PET-OMat-S (machine-learned potential) gives tetragonal Ta$_2$Mn$_4$GeSi [P4/mmm, No. 123] a volume of 13.2 Å3/atom.
PET-OMat-S (machine-learned potential) predicts that FeSi5 [I4/mcm] has a volume of 13.2 Å3/atom.
hybrid DFT (HSE06) gives monoclinic Ag$_2$HgSiS$_3$Te [Cm, No. 8] (+2% biaxial strain in the (010) plane) a volume of 25.1 Å3/atom.
r²SCAN+D3(BJ) gives orthorhombic C$_2$H$_6$Se$_2$ [P2$_1$2$_1$2$_1$, No. 19] a volume of 12.3 Å3/atom.
r²SCAN+D3(BJ) predicts that rhombohedral As$_2$S$_2$Te [R3m, No. 160] has a volume of 22.5 Å3/atom.
DFT (r2SCAN) gives GaAl5P5As [P3m1] (-2.4% biaxial strain in the (0001) plane) a volume of 20.1 Å3/atom.
DFT-PBEsol predicts that Pb3MgSe4 [R-3m] (-1.5% uniaxial strain along [1-100]) has a volume of 26.3 Å3/atom.
WC predicts that Mg2CdZn2Se5 [I-4m2] has a volume of 25.0 Å3/atom.
DFT-PBEsol predicts that trigonal Cu$_4$Ga$_3$Sn$_3$ [P3m1, No. 156] has a volume of 17.7 Å3/atom.
DFT-PBEsol gives tetragonal K$_2$InGaTe$_4$ [I$\bar{4}$, No. 82] (I-4 order with 33% unlike pairs) a volume of 37.4 Å3/atom.
DFT-PBEsol gives rhombohedral Ti$_4$Ru [R$\bar{3}$m, No. 166] a volume of 15.4 Å3/atom.
DFT (r2SCAN) gives tetragonal LuZrInAl [P4mm, No. 99] a volume of 21.6 Å3/atom.
DFT (r2SCAN) gives Au4Ag2Cd3 [C2/m] (-2.4% biaxial strain in the (010) plane) a volume of 18.6 Å3/atom.
DFT-PBEsol gives hexagonal YNi$_2$Pb [P6$_3$/mmc, No. 194] a volume of 17.7 Å3/atom.
BLYP predicts that trigonal NaCaSbCl$_6$ [P312, No. 149] has a volume of 29.3 Å3/atom.
DFT (r2SCAN) gives orthorhombic Al$_5$N$_2$PAs$_2$ [Imm2, No. 44] a volume of 16.4 Å3/atom.
vdW-DF-cx predicts that trigonal SnP$_4$S$_7$ [P$\bar{3}$m1, No. 164] has a volume of 18.5 Å3/atom.
DFT-PBEsol predicts that monoclinic Au$_7$Al$_3$ [C2/m, No. 12] has a volume of 16.5 Å3/atom.
PET-MAD-S 1.6 (machine-learned potential) gives orthorhombic Y$_3$GaO$_6$ [Cmc2$_1$, No. 36] a volume of 13.3 Å3/atom.
DFT-PBEsol gives monoclinic Ti$_2$CuAl [P2$_1$/m, No. 11] (-1.2% uniaxial strain along [100]) a volume of 14.9 Å3/atom.
Experimentally, NbRh (P4/mmm) has a volume of 15.38 Å³/atom (diffraction). DFT (r2SCAN) gives orthorhombic NbRh [Cmmm, No. 65] a volume of 15.7 Å3/atom.
DFT-PBEsol gives monoclinic Ta$_2$Nb$_2$Ru$_5$Co [Cm, No. 8] (Cm order with 80% unlike pairs) (remark: doubtful: it relaxed to a cell whose proportions differ from the given one's by over 8%) a volume of 14.8 Å3/atom.
SevenNet-l3i5 (machine-learned potential) gives tetragonal UPdSb$_2$ [P4/nmm, No. 129] (+2% biaxial strain in the (001) plane) a volume of 23.3 Å3/atom.
DFT-PBEsol predicts that CsGeBiBr6 [P312] has a volume of 40.7 Å3/atom.
DFT (r2SCAN) gives orthorhombic LiMgCu$_{12}$Al$_2$ [Imm2, No. 44] a volume of 12.2 Å3/atom.
DFT-PBEsol gives Co2Pd2Cu3 [Imm2] a volume of 12.1 Å3/atom.
DFT (r2SCAN) gives cubic BaSrScHfO$_6$ [F$\bar{4}$3m, No. 216] a volume of 14.3 Å3/atom.
DFT (r2SCAN) predicts that orthorhombic InAl$_3$P$_3$Sb [Pmm2, No. 25] (-1% uniaxial strain along [001]) has a volume of 23.7 Å3/atom.
PET-OMat-S (machine-learned potential) predicts that LuNi2Si3 [I4/mmm] has a volume of 14.7 Å3/atom.
DFT (r2SCAN) predicts that CdZn4O5 [Immm] (+4.5% uniaxial strain along [010]) has a volume of 10.7 Å3/atom.
r²SCAN+D3(BJ)-ATM gives triclinic C$_4$H$_8$N$_2$O$_2$Se [P$\bar{1}$, No. 2] (at 3 GPa) a volume of 8.4 Å3/atom.
DFT-PBEsol predicts that monoclinic CrV$_3$P$_4$ [Pm, No. 6] (-2% biaxial strain in the (001) plane) has a volume of 12.3 Å3/atom.